DFT (PBEsol) gives PtK2Se2 in Cmc2_1, No. 36 (on the lattice of K2PtS2) a total (electronic + ionic) dielectric constant of 8.5. r2SCAN meta-GGA gives BiNbBaO6 in P312, No. 149 a total (electronic + ionic) dielectric constant of 18.3. DFT (PBEsol) predicts that ordered LiCaP0.5As0.5 in P-6m2, No. 187 (remark: doubtful: two programs disagree under PBEsol) has a total (electronic + ionic) dielectric constant of 48.0. r2SCAN+D4 gives AuPS2 in Pm, No. 6 (remark: doubtful) a total (electronic + ionic) dielectric constant of 8.6. r2SCAN meta-GGA predicts that ordered In0.5Ga0.25Al0.25P in Cm, No. 8 (-3.6% biaxial strain in the (100) plane) has a total (electronic + ionic) dielectric constant of 11.2. DFT (PBEsol) predicts that Na3AlAsP in C2/m (remark: doubtful) has a total (electronic + ionic) dielectric constant of 18.5. r2SCAN+D3(BJ)-ATM predicts that Na2SnCl4F2 in C2/m has a total (electronic + ionic) dielectric constant of 6.2. r2SCAN meta-GGA gives CsHF in C2/m, No. 12 (+1.5% uniaxial strain along [100], other dimensions held) a total (electronic + ionic) dielectric constant of 5.8. DFT (PBEsol) gives Mg2CaS3 in Immm, No. 71 a total (electronic + ionic) dielectric constant of 16.7. DFT (PBEsol) predicts that SiPtO4 in I41md (remark: doubtful) has a total (electronic + ionic) dielectric constant of 13.8. DFT (PBEsol) gives Bi2Ba2O2Te3 in C2/m, No. 12 (remark: doubtful) a total (electronic + ionic) dielectric constant of 36.1. DFT (PBEsol) predicts that ordered RbNaSe0.5Te0.5 in P4mm, No. 99 has a total (electronic + ionic) dielectric constant of 8.8. r2SCAN meta-GGA predicts that CuAcOTe in P4/nmm, No. 129 (+2% biaxial strain in the (001) plane, other dimensions held) has a total (electronic + ionic) dielectric constant of 19.5. r2SCAN meta-GGA gives As4SiS8 in F-43m, No. 216 (at 0.5 GPa) a total (electronic + ionic) dielectric constant of 27.0. r2SCAN meta-GGA predicts that AlCdSbS in R3m, No. 160 (remark: doubtful) has a total (electronic + ionic) dielectric constant of 10.8. DFT (PBEsol) predicts that Y2CN2O2 in P-3m1, No. 164 (+6.75% shear strain between [11-20] and [1-100]) has a total (electronic + ionic) dielectric constant of 11.6. DFT-LDA predicts that AlPSiS in P3m1, No. 156 has a total (electronic + ionic) dielectric constant of 9.2. r2SCAN meta-GGA gives β-Al2TiO5 in Cmcm (-0.75% biaxial strain in the (100) plane) a total (electronic + ionic) dielectric constant of 13.3. r2SCAN meta-GGA gives Ruddlesden-Popper Ba2ZrO4 in I4/mmm (-4.5% biaxial strain in the (001) plane) a total (electronic + ionic) dielectric constant of 29.8. DFT (PBEsol) predicts that AlScSi2O7 in C2, No. 5 has a total (electronic + ionic) dielectric constant of 10.8. r2SCAN meta-GGA gives MgBaSbH in P3m1, No. 156 a total (electronic + ionic) dielectric constant of 14.4. DFT (PBEsol) gives OsRbCsO2F4 in Cm, No. 8 (remark: doubtful) a total (electronic + ionic) dielectric constant of 9.7. r2SCAN meta-GGA predicts that CaB2Se4 in Cccm (on the lattice of CaB2S4) has a total (electronic + ionic) dielectric constant of 9.0. DFT (PBEsol) predicts that LaBiO2Se in P21/m (+3% uniaxial strain along [001], other dimensions held) has a total (electronic + ionic) dielectric constant of 36.1. DFT (PBEsol) gives ordered In0.25Al0.75P in Pmm2, No. 25 a total (electronic + ionic) dielectric constant of 11.3. DFT (PBEsol) gives TaLi3Se2Te2 in Cmm2, No. 35 (+0.75% uniaxial strain along [010]) a total (electronic + ionic) dielectric constant of 4.8. r2SCAN meta-GGA gives AgTaO3 (silver tantalate) in C2/m, No. 12 (+1.6% biaxial strain in the (010) plane) a total (electronic + ionic) dielectric constant of 15.9. Measurements on unstrained AgTaO3 (R3c) find a static permittivity of 150 (powder, dielectric measurement at 1 MHz). r2SCAN meta-GGA predicts that Li2Ta2SeS3 in P3m1 (+1.5% uniaxial strain along [1-100], other dimensions held) has a total (electronic + ionic) dielectric constant of 14.5. r2SCAN meta-GGA predicts that NiPtTi2Ge2 in R3m, No. 160 (+2% uniaxial strain along [0001]) (remark: doubtful) has a total (electronic + ionic) dielectric constant of 25.5. DFT (PBEsol) predicts that SnSi5C6 in P3m1, No. 156 has a total (electronic + ionic) dielectric constant of 11.1. DFT (PBEsol) predicts that Rb6ICl5 in P-62m, No. 189 has a total (electronic + ionic) dielectric constant of 5.9. DFT (PBEsol) predicts that Sr2CP2BrI in Cm has a total (electronic + ionic) dielectric constant of 10.3.